According to SevenNet-0+D3(BJ) (machine-learned potential), ordered In₀.₂₅Ga₀.₇₅Te₀.₅Se₀.₅ in P3m1, trigonal (biaxial ε_∥ = -1.6%, (0001) plane) has an average volume per atom of 27.7 A^3/atom. At the r²SCAN+D3(BJ) level, ordered GaTe₀.₂₅Se₀.₇₅ in P3̄m1, trigonal (applied [112̄0]–[0001] shear of +4.5%) shows an average distance from each atom to its closest neighbor of 2.469 Å, a distance from gallium to the closest atom in its first coordination shell of 2.422 Å and a longest Ga–neighbour distance in the first coordination sphere of 2.602 Å. According to DFT-LDA, Sc2PtLi in Fm-3m (on the lattice of Sc2PtGa) has a computed electronic band gap of 0.00 eV. According to CHGNet 0.3.0 (machine-learned potential), wurtzite aluminum arsenide in P6₃mc, hexagonal (biaxial ε_∥ = +1%, (0001) plane) (remark: without LO-TO splitting) has a highest Γ-point phonon frequency of 223 cm⁻¹. In experiments on unstrained AlAs (zinc blende, F-43m), the highest zone-centre phonon is 363 cm⁻¹ (Raman). According to GGA-PBEsol, 27R-silicon carbide in R3m, rhombohedral (biaxial ε_∥ = -1%, (0001) plane) has a lattice strain perpendicular to the (0001) planes of 0.215 %. According to GGA-PBEsol, Fe3C in Pnma (-0.75% biaxial strain in the (100) plane) has a cell parameter a of 4.980 Å, a b of 6.611 Å, a unit cell dimension c of 4.359 Å, a density of 8.310 g cm⁻³, an average distance from each atom to its closest neighbor of 1.946 Å and a distance from iron to the closest atom in its first coordination shell of 1.935 Å. In experiments on Fe3C (Pnma), a = 5.084, b = 6.755, c = 4.516 Å (280 K, diffraction, on the paper's own axes). In experiments on unstrained Fe3C (Pnma), the density is 7.69 g/cm³ (X-ray). At the GGA-PBEsol level, ordered Mg₀.₅Zn₀.₅ in P6̄m2, hexagonal shows an average volume per atom of 17.2 A^3/atom. According to revPBE+D3, ZnGeSb₂ in I4̄2d, tetragonal (lattice fixed to that of ZnSnSb₂) has a computed electronic band gap of 0.00 eV. According to GGA-PBE, MgCo₂O₄ (magnesium cobaltite) in Pmmn, orthorhombic (biaxial ε_∥ = -1.2%, (100) plane) has a computed smallest valence-to-conduction band gap at the same k-point of 0.640 eV. According to GGA-PBE, PbSi₂ in C2/m, monoclinic (biaxial ε_∥ = +0.8%, (001) plane) has an electronic density of states near the Fermi level (within about 0.2 eV) of 0.089 states/eV per atom, a total energy per atom referenced to zero strain of 1.110 meV per atom and a mean in-plane stress (negative in compression) of 0.834 GPa. At the DFT-LDA level, ordered Mg₀.₂₅Zn₀.₇₅O in P3m1, trigonal (+1.6% uniaxial strain parallel to [11̄00]) shows an average volume per atom of 11.5 A^3/atom. According to SevenNet-l3i5 (machine-learned potential), BaPbZr₂O₆ in Pmm2, orthorhombic has an average volume per atom of 15.4 A^3/atom. According to GGA-PBE, ordered Ta₀.₅Nb₀.₅P in P6̄m2, hexagonal has a lowest zone-center optical phonon frequency (negative if imaginary) of 130.3 cm⁻¹. At the revPBE+D3(BJ)-ATM level, GeSiN₂O in P2₁, monoclinic (biaxial ε_∥ = +0.75%, (100) plane) shows an electron effective mass of 0.43 m_0. At the DFT-LDA level, ordered ScGa₀.₅Al₀.₅O₃ in Cm, monoclinic shows an electron effective mass of 0.60 m_0. According to DFT-LDA, ZrVSe4 in Pc (-2.4% biaxial strain in the (001) plane) has an electronic density of states near the Fermi level (within about 0.4 eV) of 0.383 states/eV per atom, a near-E_F spin polarization of 65.90 % and a highest spin moment of any atom of 1.473 μ_B. According to r²SCAN+rVV10, L12 NbRu₃ in Pm3̄m, cubic has a bulk modulus K of 295 GPa. At the r²SCAN level, ZrGeO₄ (zirconium germanate) in Pmn2₁, orthorhombic shows an average volume per atom of 11.1 A^3/atom. Experiment gives ZrGeO4 (I41/a) a volume of 10.41 Å³/atom (diffraction). At the rigid-ion Morse (force field) level, ordered MgSn₀.₅Ge₀.₅O₃ in R3, rhombohedral shows an average volume per atom of 10.7 A^3/atom. According to MACE-MPA-0+D3(BJ) (machine-learned potential), ordered HfS₀.₂₅Se₁.₇₅ in Cm, monoclinic has an average volume per atom of 23.6 A^3/atom. At the GGA-PBEsol level, NbMoC in P4/nmm shows an average volume per atom of 12.7 A^3/atom. According to GGA-PBEsol, AlB2-type TiB2 in P6/mmm (at 12 GPa) (remark: without LO-TO splitting) has a highest Γ-point phonon frequency of 949 cm⁻¹. According to GGA-PBE, Ba₂MnNiO₆ in P4/mmm, tetragonal (-1% uniaxial strain parallel to [110]) has a cell parameter a of 3.907 Å, a unit cell dimension c of 8.132 Å, a density of 6.478 g cm⁻³, an average distance from each atom to its closest neighbor of 2.100 Å, a distance from oxygen to the closest atom in its first coordination shell of 1.908 Å and a longest O–neighbour distance in the first coordination sphere of 1.954 Å. At the HSE06@PBE level, HfSiO₄ (hafnium silicate) in Ima2, orthorhombic shows a computed electronic band gap of 6.13 eV. When HfSiO4 (amorphous) is measured, the band gap is 6.0 eV. According to GGA-PBEsol, ZrTaTi2Si4 in Pmm2 (at 9 GPa) has a cell parameter a of 3.583 Å, a b of 7.483 Å, a unit cell dimension c of 4.329 Å, a density of 6.871 g cm⁻³, an average distance from each atom to its closest neighbor of 2.559 Å and a distance from tantalum to the closest atom in its first coordination shell of 2.646 Å. At the HSEsol level, GaInO₃ in P6₃/mmc, hexagonal (lattice fixed to that of ScInO₃) shows a computed electronic band gap of 2.08 eV. In the lab, unstrained GaInO3 (β-Ga2O3 type, C2/m) shows a band gap of 3.3 eV (approximate). According to GGA-PBEsol, LiPt₆Pd in P4/mmm, tetragonal (uniaxial strain ∥ [001]: -3%, transverse dimensions constant) has an electronic density of states near the Fermi level (within about 0.2 eV) of 0.950 states/eV per atom, a total energy per atom referenced to zero strain of 14.13 meV per atom and a σ (uniaxial, tension positive) of -10.78 GPa. According to GGA-PBE, ordered Ga₀.₆Al₀.₄N in I4̄m2, tetragonal (+2% uniaxial strain parallel to [100]) has an average volume per atom of 11.4 A^3/atom. At the SCAN level, Cu2PbO2 in C2/c (-0.75% biaxial strain in the (010) plane) shows an electron effective mass of 0.41 m_0. At the r²SCAN level, Cu₅AuSn₂ in Amm2, orthorhombic (biaxial ε_∥ = +1%, (010) plane) shows an electronic density of states near the Fermi level (within about 0.2 eV) of 0.248 states/eV per atom, a total energy per atom referenced to zero strain of 1.515 meV per atom and a mean in-plane stress (negative in compression) of 1.673 GPa. At the PET-OMat-S (machine-learned potential) level, TiSn3S8 in R-3m shows a lowest zone-center optical phonon frequency (negative if imaginary) of 35.59 cm⁻¹. At the GGA-PBEsol level, MgZnSe2 in R-3m shows a cell parameter a of 3.792 Å, a unit cell dimension c of 18.59 Å, a density of 5.330 g cm⁻³ and an average distance from each atom to its closest neighbor of 2.663 Å.